DFT results

At the HSE06 level, Hf3Se2S4 [P3m1] shows a computed E_gap of 1.38 eV.
According to HSE06, potassium cyanamide [I4/mmm, No. 139] has a computed E_gap of 4.20 eV.
At the r²SCAN+U level, NaMnB2O5 [P-1] shows a computed E_gap of 1.94 eV.
At the PBE level, Ti5Hg3Ga [P63/mcm, No. 193] shows a computed E_gap of 0.00 eV.
At the DD-RSH-CAM with spin-orbit coupling level, barium azide [I422, No. 97] shows a computed E_gap of 7.16 eV.
At the vdW-DF-cx level, LiPb2TaO5 [P4mm, No. 99] shows a computed E_gap of 1.97 eV.
According to HSE06, Na2LaAcO4 [P21/m, No. 11] has a computed E_gap of 4.29 eV.
According to r²SCAN+rVV10, Mn2CuGe [P4/nmm] has a computed E_gap of 0.00 eV.
At the DD-RSH-CAM with spin-orbit coupling level, CsPbBr3 [C2/m] shows a computed E_gap of 4.45 eV.
At the HSE06 level, YBi2O4I [P4/mmm, No. 123] shows a computed E_gap of 2.29 eV.
At the HSE06 level, TlCuF3 [I4/mcm] shows a computed E_gap of 3.66 eV.
According to r2SCAN, Ti3Nb [Fm-3m, No. 225] has a computed E_gap of 0.00 eV. In the lab, Ti3Nb (phase not stated) shows a band gap of 0 eV (a metal, no gap).
At the HSE06 level, zabuyelite (lithium carbonate) [C2/c, No. 15] shows a computed E_gap of 7.20 eV. Experimentally, it has an optical gap of 7.5 eV (roughly, between 7.1 and 7.6 eV by the onset's assumed shape, at 295 K, by reflection electron energy loss spectroscopy).
According to r²SCAN+U, Ce3U2O10 [R-3m, No. 166] has a computed E_gap of 0.00 eV.
At the r2SCAN level, Ca6Ag4Zn3 [Cmmm] shows a computed E_gap of 0.00 eV.
At the HSEsol level, TlAlI4 [P21/c, No. 14] shows a computed E_gap of 4.25 eV.
At the HSE06 level, BePtTe3 [R-3, No. 148] shows a computed E_gap of 0.00 eV.
According to r²SCAN+rVV10, Mg2ThBr6 [P3m1, No. 156] has a computed E_gap of 0.29 eV.
According to HSE06, Li2Mg(CO3)2 [R-3] has a computed E_gap of 6.58 eV.
According to HSE06, Tl3PbNbO5 [Cm, No. 8] has a computed E_gap of 2.25 eV.
According to HSE06, Ra2CdAs2 [Cmc21] has a computed E_gap of 0.73 eV.
According to HSE06, strontium lutetium oxide [Fd-3m, No. 227] has a computed E_gap of 4.89 eV.
According to PBE, Ta5MoB4 [P4/m, No. 83] has a computed E_gap of 0.00 eV.
At the HSE06 level, LiAs5O12 [P-31m, No. 162] shows a computed E_gap of 4.05 eV.
At the HSE06 level, potassium tetrachlorochromate(II) [I4/mmm, No. 139] shows a computed E_gap of 0.65 eV.
At the HSE06 level, BaLa2S4 [I-42d, No. 122] shows a computed E_gap of 3.01 eV.
At the HSE06 level, AgAlO2 [Pna21] shows a computed E_gap of 2.39 eV. As measured, it has a band gap of 2.95 eV (powder).
At the HSE06 level, potassium cuprate(III) [Cmcm, No. 63] shows a computed E_gap of 3.00 eV.
According to r2SCAN, iron silicon sulfide [Fd-3m, No. 227] (treated as non-magnetic) has a computed E_gap of 0.35 eV. Experiment gives Fe2SiS4 (Pnma) a band gap of 1.54 eV (direct).
According to HSE06, CsLa2CuS4 [Cmcm, No. 63] has a computed E_gap of 1.96 eV.
At the r²SCAN+rVV10 level, mercurous chloride [C2/c, No. 15] shows a computed E_gap of 2.43 eV. Measurements on HgCl (I4/mmm) find a band gap of 3.5 eV.
According to PBEsol, KTi4As5 [P-6m2, No. 187] has a computed E_gap of 0.00 eV.